Simulation summary

[r²SCAN] beryllium monoxide (BeO) (P6_3/m, hexagonal): Vzz at the Be nucleus = 0.37 ×10²¹ V/m², η of the EFG at Be = 0.50, abs(CQ) for Be = 0.473 MHz, highest nuclear quadrupole resonance frequency of beryllium = 0.246 MHz, Vzz at the O nucleus = -1.65 ×10²¹ V/m², η of the EFG at O = 0.48; vs experiment: BeO (P63mc): quadrupole coupling = 0.0394 MHz (for Be, for ⁹Be, by nuclear magnetic resonance, on a single crystal)
[r²SCAN] Ti2Fe4GaAl (P4/mmm, tetragonal): electronic DOS at the Fermi energy = 0.61 per eV per atom
[r²SCAN] Mo2Cr (P-3m1): Mo 4d orbital occupancy per atom = 5.2, normalized first moment of the occupied Mo 4d projected density of states about EF = -2.78 eV, Cr 3d orbital occupancy per atom = 4.9, normalized first moment of the occupied Cr 3d projected density of states about EF = -2.33 eV
[r²SCAN] HoMnSi (Pnma): maximum atomic-sphere spin moment excluding 4f moments = 3.59 μ_B, E(best non-AM order) − E(best AM order) = -29 meV per magnetic atom
[r²SCAN] CaMg5Pd2 (Immm, orthorhombic): B0 = 49 GPa
[r²SCAN] Ba2Pt2In (Immm, orthorhombic): Drude plasma energy ħΩ_p = 3.54 eV, rms Fermi velocity ⟨v_F²⟩^(1/2) = 4.78 ×10⁵ m/s, ρλ = 21.2 ×10⁻¹⁶ Ω m², lowest plasma frequency ωp = 2.01 eV, highest plasma frequency ωp in any direction = 4.49 eV, resistivity scaling figure of merit ρλ for the best axis = 14.5 ×10⁻¹⁶ Ω m²
[r2SCAN+rVV10] SrLaBi2S6 (P2_1/c, monoclinic): effective mass of holes in a direction inclined at 32° to [10−1] = 0.52 m_0, effective mass of holes in a direction inclined at 29° to [101] = 1.8 m_0, hole mass along the b-axis = 11 m_0
[r2SCAN+rVV10] Hf2Te3 (R-3) (remark: metallic, and in good metals electrons carry most of the heat): ratio of bulk to shear moduli (K/G) = 1.54, longitudinal sound velocity = 3.60 km s⁻¹, shear sound velocity = 2.13 km s⁻¹, average elastic wave velocity vm = 2.36 km s⁻¹, θ_Debye = 232 K, minimum phonon thermal conductivity = 0.48 W m-1 K-1
[r²SCAN] Hf2PdZn (P4/mmm, tetragonal): unscreened free-carrier plasma energy ħω_p = 4.45 eV, minimum unscreened plasma energy over polarizations = 4.37 eV, ħω of the lowest plasmon = 14.09 eV, plasmonic quality factor −ε1/ε2 at 633 nm = 0.16, solar energy absorption of an opaque layer = 41 %, visible light transmittance of a 10 nm film = 26 %
[r²SCAN] La5NS4 (R-3m, rhombohedral): ε″ (interband, 3 eV) = 3.3, ε″ (interband, 5 eV) = 3.6
[r2SCAN+U] Li2UPuBr8 (P2/m, monoclinic): energy above the hull (EAH) = 52 meV atom⁻¹, mass density = 4.91 g/cm3
[r²SCAN] La4CoGa (C2/c, monoclinic): Ga 4s orbital occupancy per atom = 1.2, normalized first moment of the occupied Ga 4s projected density of states about EF = -5.80 eV, Ga 4p orbital occupancy per atom = 2.1, normalized first moment of the occupied Ga 4p projected density of states about EF = -1.20 eV
[r²SCAN] Ca3Al4Si2 (C2/m): G = 39.2 GPa, Young's modulus (Y) = 94.2 GPa, Poisson's ratio ν = 0.20, mass density = 2.25 g/cm3, modulus of hydrostatic compression = 46.1 GPa, universal anisotropic index = 0.73
[r²SCAN] BaEuGa4O8 (Imm2, orthorhombic): magnetic moment on the europium atom = 6.65 μ_B
[r²SCAN] Hf6PdTe2 (P-62m): partial DOS of Hf 5d states at EF per eV and Hf atom = 0.60, partial DOS of Pd 4d states at EF per eV and Pd atom = 0.16, partial DOS of Te 5s states at EF per eV and Te atom = 0.011, partial DOS of Te 5p states at EF per eV and Te atom = 0.040
[r2SCAN+rVV10] CsLa2CuSe4 (Cmcm, orthorhombic): 44 component of the elastic stiffness tensor in Voigt notation = 18.5 GPa, 55 component of the elastic stiffness tensor in Voigt notation = 22.4 GPa, 66 component of the elastic stiffness tensor in Voigt notation = 34.2 GPa